Calculated properties

[AM05] Cu₂KRb₃P₂ in Pm, #6: theoretical smallest direct gap = 1.101 eV
[HSE06] Pb₃SeTe₂ in P3̄m1, #164: theoretical smallest direct gap = 1.043 eV
[evGW0@r2SCAN] Zn₂Cd₂Se₃Te in C2, #5: theoretical smallest direct gap = 1.820 eV
[HSE06] Y2SiO5 in Pnma: theoretical smallest direct gap = 6.192 eV, median optical excitation energy = 11.73 eV; vs experimental value: Y2SiO5 (C2/c): optical gap 6.69 eV (8 K)
[GLLB-SC] chalcopyrite-type CuPN₂, -0.8% biaxial strain in the (100) plane: theoretical smallest direct gap = 4.328 eV
[sX-LDA] NiPtO3 in R-3: theoretical smallest direct gap = 3.819 eV, maximum site-projected spin moment = 1.819 μ_B
[DD-PBE0] AlNa₃F₆ in I4/mmm, #139, at 20 GPa: theoretical smallest direct gap = 12.25 eV
[PBEsol] B₂SbAs in Cm, #8: theoretical smallest direct gap = 0.553 eV
[rVV10] Be2SnPbAs4 in I-4, at 2 GPa (remark: doubtful: the gap is so narrow that the bands may be crossed or inverted): theoretical smallest direct gap = 0.298 eV
[r2SCAN+D4] BiOF in R3̄m, #166, +3% shear strain between [1-100] and [0001]: theoretical smallest direct gap = 3.642 eV; vs experimental value: unstrained BiOF (P4/nmm): band gap 3.4 eV
[evGW@r2SCAN] AgNCO in P2₁/m, #11, at 4.5 GPa: theoretical smallest direct gap = 5.783 eV
[rVV10] C₉H₇N₅ in P1̄, #2: theoretical smallest direct gap = 3.525 eV